Calculated properties

According to DFT-HSE06, TiSn₃S₄Se₄ [Cm] (+3% [100] uniaxial strain, lateral dimensions fixed) has a theoretical minimum direct band gap of 0.832 eV.
At the DFT-PBE level, BVC₂ [P3m1] shows a formation enthalpy of 0.40 eV atom⁻¹.
According to DFT-PBEsol, a sheet of AlIn₄GaTe₆ (remark: doubtful) has an electron affinity (EA) of 4.04 eV.
According to HSE06@PBE, CdCl₂ (cadmium(II) chloride) [R3̄m] (+2% [112̄0] uniaxial strain, lateral dimensions fixed) has a theoretical minimum direct band gap of 4.824 eV. In experiments on unstrained CdCl2 (R-3m), the band gap is 6.4 eV (single crystal, near-normal-incidence reflectance).
According to DFT-r2SCAN, KBaI₃ [P4/mbm] has a cell length a of 9.068 Å, a cell length c of 6.685 Å, a mass density of 3.366 g cm⁻³, an average nearest-neighbor distance of 3.485 Å and a closest interatomic contact involving barium of 3.343 Å.
According to DFT-r2SCAN, MgCdZn₄O₆ [Cm] (remark: doubtful: it includes the strain energy of another functional's geometry) has a formation enthalpy of -1.74 eV atom⁻¹.
According to DFT-PBEsol, famatinite-type Cu₃AsSe₄ (+1.5% [001] uniaxial strain, lateral dimensions fixed) has a theoretical electronic band gap of 0.00 eV. When unstrained Cu3AsSe4 (I-42m) is measured, the band gap is 0.88 eV (298 K).
According to SevenNet-0 (machine-learned potential), Nb₂VRu₃Si₃ [Amm2] has a V/N of 14.7 Å³/atom.
According to PET-OMat-S (machine-learned potential), PdNiGeSi [Pmn2₁] has a formation enthalpy of -0.39 eV atom⁻¹.
According to DFT-PBEsol, Ca₂Pd₂Ge [Fdd2] ((100)-plane biaxial strain: -0.5%) has a cell length a of 9.902 Å, a lattice parameter b of 15.30 Å, a cell length c of 5.519 Å, a mass density of 5.808 g cm⁻³, an average nearest-neighbor distance of 2.690 Å and a shortest Ge–neighbor distance in the first coordination shell of 2.482 Å.
At the PET-OMat-S (machine-learned potential) level, Cd4SnS3Te2 [I4mm] (at 1.5 GPa) shows a V/N of 24.5 Å³/atom.
According to DFT-PBE, delta-Al₃Ni₂ has a density of states within about 0.2 eV of the Fermi energy of 0.270 states/eV per atom, a Drude plasma energy ħω_p averaged over directions of 5.336 eV, an unscreened plasma energy in the basal plane of 5.681 eV, a Drude ħω_p (c-axis component) of 4.568 eV, a direction-averaged ρλ of 13.44 10⁻¹⁶ Ω m² and a basal-plane ρλ of 11.92 10⁻¹⁶ Ω m².
At the DFT-PBEsol level, HfGeO₄ (hafnium germanate) [P4̄m2] (remark: doubtful) shows a hole conductivity effective mass (directional harmonic mean) of 1.544 m_0.
According to DFT-r2SCAN, ilmenite magnesium metatitanate (remark: doubtful) has a hole conductivity effective mass (directional harmonic mean) of 2.435 m_0.
According to DFT-PBEsol, Ti₅CN₄ [I4/m] has a DOS(E_F) of 0.376 states/eV per atom.
According to DFT-PBE, a sheet of BiInSe₂Te (in-plane strain: -1%, biaxial) (remark: doubtful) has a valence band maximum below the vacuum level of 5.38 eV.
At the DFT-PBE level, t-tellurium (remark: doubtful) shows an average nearest-neighbor distance of 2.884 Å.
According to DFT-PBE, InSc3N4 [C2/m] has a theoretical minimum direct band gap of 1.440 eV.
At the MACE-MPA-0 (machine-learned potential) level, AgMnO₂ [Cmcm] shows a G_VRH of 38.73 GPa and a modulus of elasticity (Hill average) of 102.9 GPa.
According to WC, CaF2-type nickel disilicide has a density of states within about 0.2 eV of the Fermi energy of 0.299 states/eV per atom and an average Fermi velocity of 6.684 10⁵ m/s.
According to PET-OMat-S (machine-learned potential), YAl₃N₄ [Pmmm] has a formation enthalpy of -1.14 eV atom⁻¹.
At the PBE+D3(BJ) level, Ag2CuSn [Pmm2] (remark: doubtful: it includes the strain energy of another functional's geometry) shows a formation enthalpy of 0.03 eV atom⁻¹.
At the DFT (LDA) level, a sheet of Bi₂Sb₂Te₃Se₃ shows an electron affinity (EA) of 4.96 eV.
According to DFT-PBEsol, HfVN₂ [P4/mmm] (alternating spin-up and spin-down (001) planes) has a density of states within about 0.4 eV of the Fermi energy of 0.667 states/eV per atom, a largest local spin magnetic moment μ_spin of 0.920 μB and an energy difference E − E_FM (reference initialized as FM) of -10.65 meV per V atom.